Calculated properties

Na2ZnSiS2Se2 (No. 42) (-1.2% (010) biaxial strain) was studied in PBEsol (remark: without LO-TO splitting), where its highest optical phonon frequency at Γ equals 490 cm-1.
BaAu2Ge2 (No. 139) was studied in PBEsol, where its formation energy per atom equals -0.54 eV atom⁻¹.
NiAs-type MgTe (P63/mmc) (+3% biaxial strain in the (11-20) plane) was studied in PBEsol, where its min. optical phonon freq. at Γ (imag. as negative) equals 84.47 cm-1, its mean clamped-ion dielectric constant equals 9.127 and its polarization-averaged long-wavelength refractive index equals 3.021.
CsMgN3O6 (No. 146) was studied in PBEsol, where its volume per atom equals 13.4 Å3/atom.
Within HSE06, YCoAl2 (No. 63) (remark: without LO-TO splitting) is found to have a highest optical phonon frequency at Γ of 345 cm-1.
Within r2SCAN, Ga7P4As3 (No. 160) is found to have a crystal density of 4.662 g/cm^3, an avg. NN distance r_NN of 2.379 Å, an a of 3.919 Å and a Ga-site bond length averaged over the 4 nearest neighbours of 2.401 Å.
InB3N4 (Cm) (+1% biaxial strain in the (001) plane) was studied in PBEsol, where its volume per atom equals 8.7 Å3/atom.
TiNbRu2 (No. 123) (shear strain of +2.4% between the [100] and [001] directions) was studied in OFR2, where its density of states within about 0.2 eV of the Fermi energy equals 1.016 states/eV per atom, its ⟨v_F⟩ equals 3.178 10⁵ m/s, its energy difference ΔE with respect to the unstrained lattice equals 2.390 meV atom⁻¹ and its shear stress σ_s equals 2.097 GPa.
Within PBEsol, RbIBr2 (No. 194) is found to have a static dielectric constant of 5.6.
Within AM05, Mg3Cu3Ge (R-3m) is found to have a formation energy per atom of 0.07 eV atom⁻¹.
SrHfPt2 (No. 123) was studied in r2SCAN, where its density of states within about 0.2 eV of the Fermi energy equals 0.519 states/eV per atom and its ⟨v_F⟩ equals 5.326 10⁵ m/s.
HfVTi2N4 (No. 139) was studied in N12 (remark: not the ground state; doubtful), where its volume per atom equals 9.6 Å3/atom.
epsilon-MoO3 (+3% (001) biaxial strain) was studied in HISS, where its computed minimum direct energy gap equals 5.211 eV. Experiment gives MoO3 (orthorhombic alpha-MoO3, Pnma) a smallest direct gap of 3.2 eV (nanostructure, diffuse reflectance spectroscopy).
SrGeTa2O8 (No. 12) (lattice parameters set to SrGeV2O8 values) was studied in r2SCAN, where its min. optical phonon freq. at Γ (imag. as negative) equals 27.65 cm-1, its mean clamped-ion dielectric constant equals 3.418 and its polarization-averaged long-wavelength refractive index equals 1.849.
Within HSE06, PtCu3Al4 (No. 123) is found to have a volume per atom of 13.7 Å3/atom.
Hf2PdSi2 (No. 71) was studied in r²SCAN+rVV10, where its density of states within about 0.2 eV of the Fermi energy equals 0.488 states/eV per atom.